Calculated properties

We ran DFT-LDA on TiZrO4 (space group Pnc2) (remark: doubtful: it includes the strain energy of another functional's geometry) and found that its formation energy is -3.6 eV/atom. In experiments on TiZrO4 (orthorhombic alpha-PbO2 type, disordered, Pbcn), the formation enthalpy is -2015 kJ/mol, or -3.481 eV/atom (powder, 298 K, oxide-melt solution calorimetry with tabulated oxide enthalpies). We ran MACE-MPA-0 (machine-learned potential) on SiC (space group P3m1) (remark: doubtful: it includes the strain energy of another functional's geometry) and found that its formation energy is 0.5 eV/atom. Experimentally, SiC (phase not stated) has a formation enthalpy of -65.3 kJ/mol (298 K). When SnGaFe6 (space group P-6m2) (FM spin arrangement) is calculated with SCAN (remark: doubtful: it includes the strain energy of another functional's geometry), the formation energy is 0.0 eV/atom. We ran PET-OMat-S (machine-learned potential) on Sc3GaIn4N8 (space group P3m1) and found that its formation energy is -0.7 eV/atom. We ran DFT (PBE) on Rh3Ru2V3 (space group Pbam) and found that its formation energy is -0.3 eV/atom. We ran DFT (PBE) on Ni4AuCuSn2 (space group R-3m) and found that its formation energy is -0.1 eV/atom. We ran PET-MAD-S 1.6 (machine-learned potential) on MgCdAsCl (space group P3m1) (remark: doubtful: it includes the strain energy of another functional's geometry) and found that its formation energy is -0.8 eV/atom. When GaIn3Sb3As (space group Amm2) is calculated with DFT (PBEsol), the formation energy is -0.1 eV/atom. We ran DFT (PBE) on TaGe2 (space group I4/mmm) and found that its formation energy is -0.2 eV/atom. We ran DFT-LDA on PbSi7 (space group Pm) (remark: doubtful: it includes the strain energy of another functional's geometry) and found that its formation energy is 0.2 eV/atom. We ran rVV10 on HgGeSe2 (space group P-6m2) and found that its formation energy is 0.0 eV/atom. We ran MACE-MPA-0 (machine-learned potential) on GeTiN2 (space group R-3m) and found that its formation energy is -0.4 eV/atom. We ran DFT (PBEsol) on MnPt2Co3 (space group P4/mmm) and found that its formation energy is 0.0 eV/atom. We ran PBE+D3(BJ) on SnVS4 (space group P2/m) and found that its formation energy is -0.6 eV/atom. When TaLaPb2O6 (space group C2/m) is calculated with MACE-MPA-0+D3(BJ) (machine-learned potential), the formation energy is -2.5 eV/atom. When Cs2AuF4 (space group I4/mmm) is calculated with DFT (PBE), the formation energy is -1.9 eV/atom.